First-principles data

## chromic bromide (R-3)
LDA (VWN) results
maximum site-projected spin moment: 2.811 μ_B
measured: ordered moment = 2.83 μB (rhombohedral BiI3 type, for Cr, polarized neutron diffraction)

## HfO2, (010) film, about 8 Å thick, with W for the outermost Hf
r2SCAN results
ionization potential (IP): 5.77 eV

## CrB-type strontium monosilicide (001) surface, t_film = 16.2 Å
PBE+rVV10L results
remark: doubtful: it includes the strain energy of another functional's geometry
surface formation energy: 0.72 J/m^2

## ZrTiN (Pmn21)
PET-OMat-S (machine-learned potential) results
bulk modulus: 178 GPa

## Hf5ZrN6 (P-62m), (10-10) surface, 9.5 Å film
PET-MAD-S 1.6 (machine-learned potential) results
surface formation energy: 2.79 J/m^2

## L10 NiCu (110) surface, t_film = 3.5 Å
PBEsol results
remark: doubtful
density of electronic states g(E) within roughly 0.2 eV on either side of the Fermi level: 1.832 states/eV per atom

## InGaAlP3 (Cm)
PBE results
average volume per atom: 22.5 Å3/atom

## In3AlO6 (Cm)
SevenNet-0 (machine-learned potential) results
average volume per atom: 12.9 Å3/atom

## W3MoSe4Te4 (Pmm2), Bi-for-Te substitution (Bi_Te) (next to 1 Mo and 2 W), 1 out of 8
PBE+D3(BJ) results
unit-cell parameter a: 3.374 Å
lattice parameter b: 13.45 Å
c: 5.857 Å
average of the 3 shortest interatomic distances from the doping site: 2.865 Å
relative variation of the volume per atom: 0.262 %

## calcium pernitride (I4/mmm), P-for-N substitution (P_N), 1 out of 16
LDA results
density of electronic states g(E) within roughly 0.4 eV on either side of the Fermi level: 0.447 states/eV per atom

## TaVC2 (P4/mmm), neutral Ta vacancy (Vac_Ta), cell size N_atoms = 32
PBEsol results
density of electronic states g(E) within roughly 0.4 eV on either side of the Fermi level: 0.419 states/eV per atom

## gallium monoarsenide (P3m1), neutral Ga vacancy (V_Ga), supercell of 36 atoms, under gallium-rich conditions
MACE-MPA-0+D3(BJ) (machine-learned potential) results
ΔEf: 2.54 eV